Simulation summary

We ran LDA on calcium nickel silicide (CaNi2Si2) [I4/mmm] and found that its volume is 14.5 Å3/atom.
We ran PET-OMAD-S (machine-learned potential) on the Ta-Nb-Ru compound Ta2NbRu3 [P4/mmm] and found that its volume is 15.6 Å3/atom.
We ran PBEsol on cubic LaH2 (-0.5% (001) biaxial strain) and found that its volume is 14.5 Å3/atom. In the lab, unstrained LaH2 (Fm-3m) shows a volume of 15.00 Å³/atom (diffraction).
When rock-salt LaSe [Fm-3m] is calculated with PBEsol, the volume is 27.3 Å3/atom. Measurements on it find a volume of 27.65 Å³/atom (diffraction).
We ran PET-OMat-S (machine-learned potential) on CsCl-type TiRu (at p = 3 GPa) and found that its volume is 14.4 Å3/atom. As measured, TiRu (Pm-3m) at ambient pressure has a volume of 14.42 Å³/atom (diffraction).
When B2NAs [P-4m2] (at p = 9 GPa) is calculated with LDA, the volume is 8.9 Å3/atom.
We ran RPBE on 3C-SiC and found that its volume is 10.7 Å3/atom. In the lab, it shows a volume of 10.35 Å³/atom (diffraction).
We ran PBE+D4 on HgMgS2 [P3m1] and found that its volume is 24.1 Å3/atom.
We ran MACE-MPA-0 (machine-learned potential) on rock-salt ScP [Fm-3m] (at 8 GPa) and found that its volume is 17.5 Å3/atom. In the lab, ScP (Fm-3m) at ambient pressure shows a volume of 18.74 Å³/atom (diffraction).
We ran PBEsol on B1 TiC and found that its volume is 9.9 Å3/atom. When TiC (Fm-3m) is measured, the volume is 10.13 Å³/atom (diffraction).
When the Ag-Cd compound Ag2Cd [R-3m] is calculated with r²SCAN, the volume is 18.3 Å3/atom.
We ran PBEsol on the Co-Pt-Ni-Al compound CoPtNiAl3 [P4mm] and found that its volume is 12.4 Å3/atom.
We ran PET-OMAD-S (machine-learned potential) on magnesium cadmium telluride (MgCd2Te3) [P3m1] and found that its volume is 33.9 Å3/atom.
When K2Te [Fm-3m] is calculated with LDA, the volume is 41.4 Å3/atom. Experimentally, it has a volume of 45.15 Å³/atom (diffraction).
We ran PBEsol on L12 ZrIr3 [Pm-3m] and found that its volume is 15.2 Å3/atom. In the lab, it shows a volume of 15.33 Å³/atom (diffraction).
We ran PBEsol on HfZr2AlN4 [I-4m2] and found that its volume is 11.1 Å3/atom.
We ran PBE on zincblende BP [F-43m] (at p = 5 GPa) and found that its volume is 11.4 Å3/atom. In experiments on BP (F-43m) at ambient pressure, the volume is 11.77 Å³/atom (diffraction).
When cubic BN (at p = 4 GPa) is calculated with PET-OMat-S (machine-learned potential), the volume is 5.9 Å3/atom. In experiments on BN (F-43m) at ambient pressure, the volume is 5.91 Å³/atom (diffraction).
We ran PET-OMAD-S (machine-learned potential) on yttrium thallium selenide (YTlSe2) [R-3m] and found that its volume is 27.8 Å3/atom.
We ran r²SCAN on rhombohedral GeTe and found that its volume is 27.6 Å3/atom. When GeTe (Fm-3m) is measured, the volume is 27.16 Å³/atom (diffraction).
When W2BSi [P-6m2] is calculated with PBEsol, the volume is 12.9 Å3/atom.
When sodium telluride (Na2Te) [Fm-3m] is calculated with PBEsol, the volume is 31.8 Å3/atom. In the lab, it shows a volume of 32.60 Å³/atom (diffraction).
We ran LDA on cesium lanthanum sulfide (CsLaS2) [R-3m] and found that its volume is 30.6 Å3/atom.
We ran PBE on B4 ZnO (+0.75% (0001) biaxial strain) and found that its volume is 12.5 Å3/atom. When unstrained ZnO (P63mc) is measured, the volume is 11.90 Å³/atom (298 K, diffraction).
We ran PBEsol on titanium tantalum tungsten nitride (Ti2TaWN2) [P4mm] and found that its volume is 12.0 Å3/atom.
We ran PET-OMat-S (machine-learned potential) on wurtzite ZnSe (at p = 1 GPa) and found that its volume is 23.2 Å3/atom. In the lab, ZnSe (P63mc) at ambient pressure shows a volume of 22.39 Å³/atom (diffraction).
We ran PET-MAD-S 1.6 (machine-learned potential) on GaAl2BN4 [I-42m] and found that its volume is 9.3 Å3/atom.
When AgCuIn [F-43m] is calculated with PET-OMat-S (machine-learned potential), the volume is 19.9 Å3/atom.
We ran MACE-MPA-0 (machine-learned potential) on Hf2InC MAX phase [P6_3/mmc] and found that its volume is 17.7 Å3/atom.
We ran LAK on NaCl-type LiBr and found that its volume is 20.8 Å3/atom. When it is measured, the volume is 20.81 Å³/atom (diffraction).
We ran PET-OMat-S (machine-learned potential) on carobbiite (KF) and found that its volume is 19.9 Å3/atom. Measurements on it find a volume of 19.11 Å³/atom (diffraction).
When vanadium zirconium nitride (VZr2N3) [I4/mmm] is calculated with MACE-MPA-0 (machine-learned potential) (remark: not the ground state), the volume is 11.4 Å3/atom.